| crystal | space group | method | remark | total magnetic moment per atom [μB/atom] | lab value |
|---|---|---|---|---|---|
| GdRh2 | Fd-3m | AM05 | - | 2.33 | saturation moment per atom = 2.27 μB (cubic Laves) |
| tetragonal Mo5Si3 | I4/mcm, tetragonal | HSE06 hybrid DFT | - | 0.05 | - |
| CeTe3 | Cmcm, orthorhombic | optB86b-vdW | - | 0.15 | - |
| GdMnO3 | Pnma, orthorhombic | rVV10 | in its own antiferromagnetic order | 0.00 | - |
| GdNi | Cmcm, orthorhombic | vdW-DF-cx | in its own antiferromagnetic order | 0.00 | net moment = 3.6 μB/atom |
| Ca2CuO3 | Immm, orthorhombic | revPBE | in its own antiferromagnetic order | 0.00 | - |
| H-phase Ti2AlC | - | vdW-DF-cx | - | 0.00 | - |
| CuB2O4 | I-42d | revPBE+D3 | in its own antiferromagnetic order | 0.00 | - |
| K3GdF6 | P21/c | rev-vdW-DF2 | - | 0.70 | - |
| bcc Fe | Im-3m | rVV10 | - | 2.12 | saturation moment per atom = 2.22 μB (magnetization) |
| orthorhombic VIr | - | r²SCAN0 | in its own antiferromagnetic order | 0.00 | - |
| strontium hexaferrite (SrFe12O19) | - | BLYP | in its own antiferromagnetic order | 0.00 | saturation moment per atom = 0.625 μB (0 K, derived from saturation polarization) |
| M-type hexaferrite BaFe12O19 | - | PBE+U | - | 0.62 | saturation moment per atom = 0.625 μB (M-type hexagonal ferrite (magnetoplumbite), 0 K) |
| alpha-TiPt | - | optB86b-vdW | - | 0.00 | - |
| naquite (FeSi) | - | revPBE+D3 | - | 0.00 | FeSi (phase not stated): saturation moment per atom = 0.1 μB (5 K, disordered alloy, per Fe atom, magnetisation measurements) |
| spessartine (Mn3Al2Si3O12) | - | AM05 | in its own antiferromagnetic order | 0.00 | - |